Ca2Ge7O16 in P-4b2 by evGW0 from r2SCAN -> Eg^dir (evGW₀) 6.36 eV; vs lab value: optical gap 5.5 eV (powder, diffuse reflectance)
VIr2 in I41/amd by r2SCAN -> degree of current spin polarization (negative when minority-spin dominated) 14 %, minimum plasma energy ħω_p over all directions 3.25 eV, maximum plasma frequency over all directions 4.34 eV, product of bulk resistivity and electron mean free path 12.7 10⁻¹⁶ Ω m², ρ0λ along the optimal transport axis 11.2 10⁻¹⁶ Ω m², ρλ figure of merit along the least favorable axis 17.3 10⁻¹⁶ Ω m²
K4CaI6 in R-3c by r2SCAN+rVV10 -> ΔEf -1.7 eV/atom
Ti2V2C3 in C2/m by r2SCAN+rVV10 -> G-modulus 159 GPa, E-modulus 385 GPa
Be2C in Fm-3m by r2SCAN+rVV10 -> average volume per atom 7 Å^3/atom; vs lab value: volume 6.77 Å³/atom (diffraction)
Ti3Ni4Zn in R-3m by r2SCAN -> compression modulus 171 GPa
CuHg2InSe4 in Cm by r2SCAN+rVV10 -> minimum site-exchange energy of two unlike atoms -0.15 eV
δ-SrSiO3 by r2SCAN+rVV10, averaged at 300 K -> mean hole effective mass mh* 3.36 m₀
hexagonal antiperovskite NaBa3N by r2SCAN (remark: the magnetic order is undecided) -> largest site-resolved magnetic moment 0.05 μB, magnetisation μ0M 0.02 T, absolute spin polarisation at the Fermi level 15 %
CuAlSnS4 in Imma by r2SCAN+rVV10 -> compression modulus 91 GPa
Co in P4132, dilute Zr impurity by r2SCAN -> solution energy of Zr on the Co site -0.29 eV, solution energy of Zr on the Co site at saturation 0.66 eV, relaxation volume of Zr on the Co site 11.5 Å3
Hg3CdSe4 in Pmn21 by HSE06 -> calculated minimum direct band gap 0.29 eV, calculated SOC-corrected band gap 0.17 eV
HfZr3 in P63/mmc, (30-31) surface by r2SCAN -> specific surface energy 1.8 J/m2
Ba3N in P63/mcm, (21-30) surface by r2SCAN+rVV10 -> specific surface energy 0.3 J/m2
Zn4Te3Se in P-43m by r2SCAN with spin-orbit coupling -> r2SCAN valence-band split-off energy 0.768 eV, spin splitting at the top of the valence band with the r2SCAN meta-GGA 0.000 meV, r2SCAN spin splitting at the conduction band minimum 0.000 meV, r2SCAN k-linear spin-splitting coefficient at the CBM 0.00 eV Å, r2SCAN Rashba fraction of the CBM spin texture 0.00 %
Hf6CoBi2 in P-62m by r2SCAN+rVV10 -> average volume per atom 21 Å^3/atom
KDyZnSe3 in Cmcm by derived from HSE06, and from the study of doping limits (r2SCAN+rVV10, against HSE06's band edges) -> Fermi energy range ΔEF between the two doping limits 2.38 eV
Zn3Sn4VP16O48 in P2 by r2SCAN -> compression modulus 25 GPa
YInO3 in Pnma by a search for surface states (r2SCAN) (remark: may differ on a face or cut of like energy) -> calculated band gap narrowing due to unoccupied surface states 0.37 eV, calculated energy by which filled surface states extend into the bandgap 0.43 eV, calculated combined extension of occupied and unoccupied surface states into the gap 0.81 eV
otavite (CdCO3) in R-3c by HSE06 -> calculated band gap 4.8 eV
NbRe in Cmmm, dilute V solute by r2SCAN -> solution energy of V -0.49 eV, enthalpy of solution of V at saturation 0.26 eV, relaxation volume of the V solute -4.2 Å3
Cu16Cd7PdO32 in I-4 by r2SCAN+U -> calculated band gap 0.0 eV
Sr3Al2O6 in R-3c by r2SCAN -> ΔEf -3.2 eV/atom; vs lab value: Sr3Al2O6 (Pa-3): formation enthalpy -844.79 kcal/mol (298 K)
Mg2HfIr3 in Cmmm, (132) surface by r2SCAN -> work function φ 4.4 eV